Simulation summary

RuNiCu2 [P4/mmm] was studied in DFT-PBEsol (remark: without LO-TO splitting), where its maximum zone-center phonon frequency (no LO-TO splitting) equals 265 cm⁻¹.

Within PET-MAD-S 1.6 (machine-learned potential), D022-Ga3Ti (remark: without LO-TO splitting) is found to have a maximum zone-center phonon frequency (no LO-TO splitting) of 265 cm⁻¹.

hexagonal diamond Si [P63/mmc] (under biaxial strain of +0.5% in the (10-10) plane) was studied in spline MEAM (force field) (remark: without LO-TO splitting), where its maximum zone-center phonon frequency (no LO-TO splitting) equals 496 cm⁻¹. Experimentally, unstrained Si (4-layer polytype, P63/mmc) has a highest zone-centre phonon of 516 cm⁻¹ (powder, Raman at room temperature).

A sheet of NiO2 was studied in WC (remark: without LO-TO splitting), where its maximum zone-center phonon frequency (no LO-TO splitting) equals 657 cm⁻¹.

ordered GaTe0.25Se0.75 [P3m1] (under biaxial strain of -3% in the (0001) plane) was studied in PBE+D3(BJ) (remark: without LO-TO splitting), where its maximum zone-center phonon frequency (no LO-TO splitting) equals 307 cm⁻¹.

Within DFT (LDA), ordered Cd0.5Hg0.5Te [P3m1] (under biaxial strain of -1% in the (0001) plane) (remark: without LO-TO splitting) is found to have a maximum zone-center phonon frequency (no LO-TO splitting) of 155 cm⁻¹.

BiInSb2Te6 [R3m] was studied in DFT (LDA) (remark: without LO-TO splitting), where its maximum zone-center phonon frequency (no LO-TO splitting) equals 164 cm⁻¹.

SiTi [Cmmm] was studied in DFT-PBEsol (remark: without LO-TO splitting), where its maximum zone-center phonon frequency (no LO-TO splitting) equals 365 cm⁻¹.

Within PET-OMat-S+D3(BJ) (machine-learned potential), trigonal Te [P3221] (-3% uniaxial strain along [1-100]) (remark: without LO-TO splitting) is found to have a maximum zone-center phonon frequency (no LO-TO splitting) of 135 cm⁻¹. Measurements on unstrained Te (trigonal, P3121) find a highest zone-centre phonon of 140 cm⁻¹ (300 K, Raman scattering).

Y6SiC2Pb [P4/mmm] was studied in PET-OMAD-S (machine-learned potential) (remark: without LO-TO splitting), where its maximum zone-center phonon frequency (no LO-TO splitting) equals 509 cm⁻¹.

HgZnSeTe [R3m] (-3% uniaxial strain along [0001], other dimensions held) was studied in DFT-PBE (remark: without LO-TO splitting), where its maximum zone-center phonon frequency (no LO-TO splitting) equals 207 cm⁻¹.

PbSi6Sn [R3m] (same cell size and shape as SnGeSi6) was studied in PET-OMAD-S (machine-learned potential) (remark: without LO-TO splitting), where its maximum zone-center phonon frequency (no LO-TO splitting) equals 500 cm⁻¹.